Simulation summary

According to r2SCAN, Mg3Cd [I4/mmm, no. 139] has a formation enthalpy of -0.04 eV per atom. In experiments on Mg3Cd (P63/mmc), the formation enthalpy is -22.6 kJ/mol (298 K).

At the a learned potential, quasi-harmonic to first order, on a structure that the potential relaxed and DFT didn't level, Nd3N2Se [P-3m1] shows a MLIP-predicted CLTE at T = 300 K, averaged over the three axes of 8.6 ppm/K, a mean linear thermal expansion coefficient from 300 to 1000 K predicted by a machine-learning potential of 9.2 ppm/K, a mean Grüneisen constant at 300 K using a machine-learned force field of 1.56, a thermal pressure coefficient at 300 K from a machine-learning potential of 3.08 MPa/K, a lattice thermal expansion coefficient (1/a)(da/dT) at 300 K with an ML potential of 9.4 ppm/K and a linear thermal expansion coefficient along the b axis at 300 K from a machine-learned potential of 9.4 ppm/K.

At the r2SCAN level, LiCuHfSe2S [Cmcm, no. 63] shows a magnetization M of 0.00 μ_B/atom.

According to r2SCAN+rVV10, PdInSb [F-43m, no. 216] has a V/N of 22.3 Å³ per atom.

According to PBEsol, Ti2Ta [P6/mmm] has a V/N of 16.9 Å³ per atom.

According to r2SCAN+rVV10, Ce3TiBi5 [P63/mcm] has a V/N of 28.6 Å³ per atom.

At the r2SCAN level, LiCuSb [R-3m, no. 166] shows a lowest plasma energy Ep over electric-field directions of 4.40 eV, a solar absorption efficiency of a flat surface of 39 %, a LSPR quality factor −ε′/ε″ (λ = 555 nm) of 0.72, a reflectance at 555 nm of 45 %, a T_vis (daylight, 10 nm thick film) of 71 % and a difference in %R between polarizations (λ = 555 nm) of 28 points.

At the r2SCAN+rVV10 level, KSbAs [C2/m] shows a magnetization M of 0.00 μ_B/atom.

At the isotropic Eliashberg theory in PBEsol level, LuSi [Cmcm] shows an isotropic Eliashberg Tc of 0.0 K.

At the LDA level, BaSn3 [P63/mmc, no. 194] (compare: mixture) shows a calculated Kohn–Sham gap in the local-density approximation (LDA) of 0.00 eV. As measured, BaSn3 (P63/mmc) has a band gap of 0 eV (metallic, no gap).

At the HSE06 level, Li2CdZnP2 [P-4m2, no. 115] shows a calculated energy band gap of 1.88 eV.

According to r2SCAN, Cs3AgO [P63/mmc] has a crystal density of 4.27 g cm⁻³, an E_hull (compound itself excluded from the hull) of 28 meV/atom and a cohesive energy per atom of 2.23 eV per atom.

According to r2SCAN, Rb3SnP3S8 [Cmcm] has a magnetization M of 0.00 μ_B/atom.

At the r2SCAN+rVV10 level, Sr13Sn5Te18 [Cm, no. 8] shows a V/N of 36.0 Å³ per atom.

At the PBEsol level, SrIr2Si2 [I4/mmm] shows an e-ph-limited resistivity at 300 K, minimised over current direction of 10.40 μΩ cm, a ratio of the largest to the smallest principal resistivity of 1.77, an electron-phonon resistivity at 77 K in the Ziman approximation of 2.04 μΩ cm, a temperature coefficient of resistivity (TCR) due to electron-phonon scattering at 300 K of 0.38 % per K, a Drude transport lifetime τtr at T = 300 K of 19.2 fs and a plasma frequency (PBEsol) of 4.17 eV.

At the r2SCAN level, TaMo2C [I4/mmm] shows a square root of the Fermi-surface average of v_F² of 8.22 10⁵ m/s.

According to DD-r2SCANH with spin-orbit coupling, CsBSe2 [C2/c] has a calculated energy band gap of 4.19 eV.

At the Boltzmann equation in PBEsol level, alpha-Ga2O3 (temperature: 300) shows a PBEsol mean lattice thermal conductivity κL at 300 K of 14.67 W/m·K. Measurements on Ga2O3 (β, C2/m) find a thermal conductivity of 0.2 W/(cm K), or 20 W/(m K).

At the r2SCAN level, Mg2CdMoO6 [R3, no. 146] (gap: HSE06, wavelength: 589, thickness: 500) shows a calculated Kane parameter Ep for the transition across the lowest direct bandgap of 0.06 eV.

According to r2SCAN, Cs2BrClF2 [Cmcm, no. 63] has a V/N of 29.9 Å³ per atom.

At the r2SCAN level, Mg3CuZn5 [P-3m1] shows a crystal density of 5.48 g cm⁻³, an E_hull (compound itself excluded from the hull) of 1 meV/atom, a cohesive energy per atom of 2.01 eV per atom and a density of states at the Fermi energy of 0.23 per eV per atom.

At the rev-vdW-DF2 level, TaHS2 [P63/mmc, no. 194] shows a formation enthalpy of -0.94 eV per atom.

According to r2SCAN, Zr3Ti2Si3B [P63/mcm] has a crystal density of 5.33 g cm⁻³, a cohesive energy per atom of 6.06 eV per atom and a density of states at the Fermi energy of 0.745 per eV per atom.

At the r2SCAN level, Ta3Ga [Pm-3n, no. 223] (spin polarization neglected) shows a crystal density of 14.80 g cm⁻³, a cohesive energy per atom of 6.80 eV per atom and a density of states at the Fermi energy of 1.407 per eV per atom.